DFT results

When Ge$_{2}$Si (I$\bar{4}$m2) (under biaxial strain of +2% in the (001) plane, other dimensions fixed) is calculated with MACE-MPA-0 (machine-learned potential) (remark: without LO-TO splitting), the highest Γ-point phonon frequency is 313 cm⁻¹. When LaTeF (P4/nmm) is calculated with GGA-PBEsol, the hole effective mass m$_{h}$* harmonically averaged over directions is 0.378 m_e, the Hill shear modulus is 38.19 GPa, the VRH-averaged elastic modulus E is 98.12 GPa, the second-order elastic constant C$_{11}$ is 118.5 GPa and the second-order elastic constant C$_{12}$ is 56.82 GPa. When LiAlI$_{4}$ (I4$_{1}$md) is calculated with optB88-vdW (remark: doubtful: it includes the strain energy of another functional's geometry), the energy per atom referenced to the P$\bar{4}$m2 atomic arrangement is -158.1 meV per atom. We ran WC on CrB-type HfAl (at 15 GPa) and found that its electronic density of states near the Fermi level (within about 0.2 eV) is 0.534 states/eV per atom and its average v$_{F}$ is 4.805 10⁵ m/s. When HfZr$_{3}$O$_{8}$ (C2/m) is calculated with MACE-MPA-0 (machine-learned potential), the formation energy per atom is -3.5 eV atom⁻¹. When Pb$_{2}$SnS$_{2}$Te (Immm) (-3% (001) biaxial strain) is calculated with WC, the theoretical band-gap energy is 0.0 eV. We ran GGA-PBE on Ba$_{2}$HfO$_{4}$ (I4/mmm) and found that its cell volume per atom is 17 Å^3/atom. When Fe$_{2}$PtNi$_{9}$ (Cmmm) (+0.8% uniaxial deformation along [100]) is calculated with PET-OMat-S (machine-learned potential), the cell volume per atom is 11 Å^3/atom. We ran rev-vdW-DF2 on InS (P6$_{3}$/mmc) (using the InSe cell parameters) and found that its compression modulus is 9 GPa. We ran optB88-vdW on NbZn2 (Fd-3m) and found that its wavenumber of the lowest-lying optical phonon at the Brillouin zone centre (negative if imaginary) is 83.71 cm⁻¹. When HfWC$_{2}$ (R$\bar{3}$m) is calculated with GGA-PBE, the cell volume per atom is 11 Å^3/atom. In experiments on MgO (Fm-3m) at ambient pressure, the volume is 9.34 Å³/atom (diffraction). When wurtzite MgO (P63mc) (at 6 GPa) is calculated with PET-OMAD-S (machine-learned potential), the cell volume per atom is 11 Å^3/atom. When Mo$_{7}$CrN$_{8}$ (Pmm2) (+2.4% (001) biaxial strain) is calculated with r²SCAN, the electronic density of states near the Fermi level (within about 0.4 eV) is 0.463 states/eV per atom. We ran GGA-PBE on TiNb$_{3}$Ru$_{4}$ (Cmmm) and found that its longest center-to-vertex distance in the Nb coordination polyhedron is 3.356 Å. When a free-standing 2D crystal of HfSTe (under an in-plane biaxial strain of +1.2%) is calculated with GGA-PBE (remark: doubtful), the electron affinity is 4.6 eV. We ran DFT-LDA on a sheet of MoSe2 (-1.2% uniaxial strain in its plane, at right angles to a shortest lattice vector) and found that its wavenumber of the lowest-lying optical phonon at the Brillouin zone centre (negative if imaginary) is 170.9 cm⁻¹. We ran GGA-PBEsol on Cs$_{5}$AgTe$_{3}$ (P$\bar{6}$2m) and found that its formation energy per atom is -0.8 eV atom⁻¹. We ran GGA-PBEsol on Zn$_{2}$SSe (R$\bar{3}$m) and found that its Debye temperature Θ$_{D}$ from the average sound velocity is 349.3 K. When Ga$_{2}$SeS (P$\bar{6}$m2) (at 1 GPa) is calculated with PBE+D3(BJ), the relative volume change is -2.848 %. We ran HSE on RbFeTe$_{2}$ (C2/c) and found that its theoretical E$_{g}$ (direct) is 1.530 eV and its largest atomic spin magnetic moment is 3.562 μ_B. When InGa$_{2}$P$_{3}$ (Imm2) is calculated with r²SCAN, the cell volume per atom is 22 Å^3/atom. Measurements on unstrained Ba2ZrTiO6 (alloy, Pm-3m) find a band gap of 3.3 eV (diffuse reflectance). We ran B3LYP on Ba$_{2}$ZrTiO$_{6}$ (P4mm) (under biaxial strain of +3% in the (001) plane, other dimensions fixed) and found that its theoretical band-gap energy is 4.1 eV. When SiO2 (P42/mnm) is measured, the optical gap is 8.75 eV (single crystal, 290 K, optical absorption threshold). We ran HSE on stishovite (SiO2) (P42/mnm) and found that its theoretical band-gap energy is 7.3 eV. When Ni2Ge (Pnma) is measured, the formation enthalpy is -26.3 kcal/mol (298 K). When Ni$_{2}$Ge (Pnma) is calculated with PET-OMat-S (machine-learned potential), the formation energy per atom is -0.3 eV atom⁻¹. When InAl$_{5}$N$_{5}$As (P3m1) is calculated with rVV10, the electronic density of states near the Fermi level (within about 0.4 eV) is 0.118 states/eV per atom. When Co2Pd (Immm) (+3% biaxial strain in the (001) plane, other dimensions held) is calculated with GGA-PBEsol (remark: doubtful), the strain energy per atom is 31.10 meV per atom. When TiFe6Si6 (P6/mmm) is calculated with r²SCAN, the electronic density of states near the Fermi level (within about 0.4 eV) is 0.522 states/eV per atom, the spin polarization near E$_{F}$ is -5.66 % and the largest atomic spin magnetic moment is 2.133 μ_B. When MnCoPt3Ni3 (P-4m2) is calculated with GGA-PBE, the electronic density of states near the Fermi level (within about 0.2 eV) is 1.032 states/eV per atom, the spin polarization near E$_{F}$ is -56.97 % and the largest atomic spin magnetic moment is 3.624 μ_B. We ran revTPSS on ScPb$_{2}$TaO$_{6}$ (Pmm2) (+2% (001) biaxial strain) and found that its theoretical E$_{g}$ (direct) is 2.518 eV. Measurements on IrO2 (P42/mnm) find a volume of 10.68 Å³/atom (diffraction). We ran MACE-MPA-0 (machine-learned potential) on fluorite IrO2 (Fm-3m) and found that its cell volume per atom is 10 Å^3/atom. We ran rev-vdW-DF2 on h-BN (+2.4% uniaxial deformation along [11$\bar{2}$0]) and found that its average electron effective mass is 0.52 m_e. We ran GGA-PBEsol on Nb2W5 (C2/m) and found that its electronic density of states near the Fermi level (within about 0.2 eV) is 0.423 states/eV per atom.